Calculated properties

zinc selenide, uniaxial strain ε = -2.4% along [001] | DFT-PBE | calculated min. direct gap: 1.179 eV [observed: unstrained ZnSe (F-43m): band gap 2.82 eV]
hexagonal lithium phosphide | DFT-PBEsol (remark: doubtful) | V/N: 14 Å3/atom [observed: volume 14.63 Å³/atom (167 K, diffraction)]